Computed values

## Nb2ZrTiN4 in No. 156
DFT (r2SCAN) results
energy of formation: -1.6 eV per atom

## CdIn2S4 (cadmium indium sulfide) in No. 111
DFT (r2SCAN) results
remark: without LO-TO splitting
top optical phonon: 323 cm⁻¹
expt.: CdIn2S4 (spinel, Fd-3m): highest zone-centre phonon = 366 cm⁻¹ (300 K, A1g, Raman)

## LiZrRhPb in No. 216, cell parameters taken from LiZrRhSn
HSE12s results
calculated smallest direct gap: 2.295 eV

## InSnSb in No. 216, cell parameters taken from AgSnSb
DFT (PBEsol) results
calculated band gap: 0.0 eV

## NbRuGe in P-6m2
PET-MAD-S 1.6 (machine-learned potential) results
elastic constant C44: 45.37 GPa
Poisson's ratio (Hill average): 0.352
longitudinal speed of sound in a polycrystal: 5.342 km/s
transverse speed of sound in a polycrystal: 2.552 km/s
elastic Debye temperature: 343.1 K

## BaScCuTe3 in No. 63
vdW-DF2 results
remark: doubtful: it includes the strain energy of another functional's geometry
energy of formation: -1.2 eV per atom

## Sc2TiS4 in Cmmm
DFT (PBEsol) results
density of states within about 0.2 eV of the Fermi level: 0.612 states/eV per atom
shear modulus (Hill average): 54.44 GPa
Young's modulus (Hill average): 134.3 GPa
Poisson's ratio (Hill average): 0.234
longitudinal speed of sound in a polycrystal: 6.761 km/s
transverse speed of sound in a polycrystal: 3.985 km/s

## GaSb4As5 in No. 8
DFT (LDA) results
mean electron mass: 0.39 electron masses

## Cd2Mg2SSe3 in Amm2
DFT (r2SCAN) results
volume: 27 Å³ per atom

## SnPbSi2O8 in No. 10
DFT (PBEsol) results
hole mass (harmonic mean over directions): 1.476 m_e
shear modulus (Hill average): 105.3 GPa
Young's modulus (Hill average): 272.6 GPa
Poisson's ratio (Hill average): 0.294
longitudinal speed of sound in a polycrystal: 7.276 km/s

## CuAu-type copper indium sulfide
rMGGAC results
calculated band gap: 0.6 eV
expt.: CuInS2 (chalcopyrite, I-42d): band gap = 1.55 eV (single crystal, optical absorption)

## ZnSnP2 (zinc tin phosphide) in No. 115, (001) in-plane biaxial strain of +1.6%, no out-of-plane cell relaxation
LDA (VWN) results
calculated band gap: 0.3 eV
expt.: unstrained ZnSnP2 (chalcopyrite, I-42d): band gap = 1.6 eV

## TaTiSi2C4 in No. 156
DFT (PBEsol) results
remark: doubtful
resistivity from phonons at 300 K (in the basal plane): 118.2 μΩ cm
resistivity from phonons at 300 K (along c): 260.0 μΩ cm
electron-phonon coupling constant λ: 0.623
electrons' mean free path at 300 K: 2.071 nm

## RePt3 in No. 139
MACE-MPA-0 (machine-learned potential) results
remark: without LO-TO splitting
top optical phonon: 165 cm⁻¹

## K4Cu4SeS3 in No. 44
hybrid DFT (HSE06) results
density: 3.575 g/cm³
mean distance to the nearest neighbour: 2.651 Å
lattice constant a: 4.053 Å
lattice constant b: 19.11 Å
lattice constant c: 7.027 Å
mean distance from Se to its 3 nearest neighbours: 2.408 Å

## Ca8Zn3Ag in No. 89
DFT (PBEsol) results
remark: without LO-TO splitting
top optical phonon: 177 cm⁻¹